Ag2Se (space group Pbcm, no. 57)
functional: r2SCAN+D4
energy above competing phases: 16 meV/atom

Pb2GaOsO6 (space group C2/m)
functional: r²SCAN
density: 10.46 g/cm³
energy above competing phases: 89 meV/atom
cohesive energy: 4.73 eV/atom

tetragonal SrTiO3 (space group I4/mcm)
functional: GGA-PBE
computed least direct gap: 1.93 eV
experiment: band gap = 3.26 eV (perovskite, single crystal, 3 K, optical absorption)

BaHg2Sn2 (space group I4/mmm, no. 139)
functional: the RPA on formation and cohesion (on PBEsol's orbitals)
remark: from white Sn
formation energy by the RPA: -0.48 eV per atom

CrSiB (space group Cmcm)
functional: GGA-PBE
volume: 9.6 Å³ per atom

NaCuRu2O6 (space group C2/m, no. 12)
functional: r2SCAN+rVV10
largest atomic moment: 0.62 μB
magnetisation: 0.00 T
size of the spin polarisation at Fermi level: 0.0 %
lead of parallel spins over the best other order: -13 meV per magnetic atom

K4MnCl6 (space group Im-3m, no. 229)
functional: r2SCAN+U+rVV10
formation energy: -2.03 eV per atom

Mg2IrH5 (space group Cmcm, no. 63)
functional: G0W0 from r2SCAN
computed excess of the least direct gap over the band gap by G0W0, before the exciton: 0.04 eV

Li2CoFe3O8 (space group P-1, no. 2)
functional: r2SCAN+U
density: 4.39 g/cm³
energy above competing phases: 58 meV/atom

MgPt3O6 (space group Cmmm, no. 65)
functional: r2SCAN+rVV10
density: 10.55 g/cm³
energy above competing phases: -48 meV/atom
cohesive energy: 4.90 eV/atom

Fe7Ir8 (space group P-3m1, no. 164)
functional: r²SCAN
volume: 13.4 Å³ per atom

MgMn2MoO6 (space group R3, no. 146)
functional: r²SCAN
volume: 10.8 Å³ per atom